Simulation summary

| formula | space group | system | experiment | theory | remark | highest Γ-point phonon frequency [cm⁻¹] |
|---|---|---|---|---|---|---|
| Ga4InP2As3 | R3m | - | - | PET-OMat-S (machine-learned potential) | without LO-TO splitting | 353 |
| Al2In3PSb4 | R3m | under biaxial strain of +3% in the (0001) plane, other dimensions fixed | - | GGA-PBEsol | without LO-TO splitting | 395 |
| c-zirconium(IV) nitride | I-43d | under biaxial strain of +1% in the (110) plane | - | HSE | without LO-TO splitting | 684 |
| tellurium | R-3 | - | Te (phase not stated): highest zone-centre phonon 142 cm⁻¹ (single crystal, 300 K, transverse mode, E perpendicular to c, infrared reflectivity oscillator fit) | r²SCAN | without LO-TO splitting | 138 |
| nickel metasilicate | R-3 | - | - | r²SCAN | without LO-TO splitting | 790 |
| sodium platinum selenide (NaPt2Se3) | R-3m | - | - | r2SCAN+D3(BJ) | without LO-TO splitting | 228 |
| Ti2ZnSn intermetallic | I-4m2 | - | - | HSE | without LO-TO splitting | 281 |
| CuAu-ordered copper aluminum sulfide | - | at 3 GPa | CuAlS2 (I-42d) at ambient pressure: highest zone-centre phonon 446 cm⁻¹ (single crystal, 300 K, Raman scattering) | r²SCAN | without LO-TO splitting | 473 |
| ordered In0.75Ga0.25N | P3m1 | - | - | r²SCAN | without LO-TO splitting | 670 |
| MoRh2Zn | P4/mmm | - | - | HISS | without LO-TO splitting | 257 |
| magnesium telluride | Fm-3m | under biaxial strain of +3% in the (111) plane | unstrained MgTe (phase not stated): zone-centre TO phonon 235 cm⁻¹ (300 K, Raman spectroscopy) | r²SCAN | without LO-TO splitting | 120 |
| Ga4P2AsSb | P3m1 | +2% strain applied along the [1-100] axis | - | r²SCAN | without LO-TO splitting | 364 |
| Pt3Au2 intermetallic | P-3m1 | - | - | GGA-PBEsol | without LO-TO splitting | 165 |
| barium palladium oxide (BaPdO3) | P6_3/mmc | - | - | GGA-PBEsol | without LO-TO splitting | 598 |
| zinc-blende ZnS | F-43m | [110], [001] shear strain component = +6.75% | unstrained ZnS (F-43m): highest zone-centre phonon 278 cm⁻¹ (at 16 K, by Raman scattering) | r2SCAN+D3(BJ)-ATM | without LO-TO splitting | 284 |
| AlGa2B2As5 | Cm | - | - | GGA-PBEsol | without LO-TO splitting | 601 |
| niobium titanium germanide (NbTiGe) | I4/mmm | - | - | MACE-MPA-0 (machine-learned potential) | without LO-TO splitting | 330 |
| V2W2CN3 | Cmmm | - | - | PET-OMat-S (machine-learned potential) | without LO-TO splitting | 804 |
| Zn2Y6Ga3Si | I4mm | - | - | SevenNet-l3i5 (machine-learned potential) | without LO-TO splitting | 208 |
| CaAuLi intermetallic | Imm2 | at 3 GPa | - | r²SCAN | without LO-TO splitting | 393 |
| 2H-gallium antimonide | - | - | GaSb (F-43m): highest zone-centre phonon 226 cm⁻¹ (by Raman scattering, on a bulk sample) | GGA-PBEsol | without LO-TO splitting | 220 |
| Mn2CoNi9 intermetallic | P-3m1 | - | - | MACE-MPA-0 (machine-learned potential) | without LO-TO splitting | 271 |
| ZrSi2C3 | P3m1 | - | - | GGA-PBEsol | without LO-TO splitting | 887 |
| bismuth antimonide (BiSb3) | R-3m | - | - | GGA-PBEsol | without LO-TO splitting | 138 |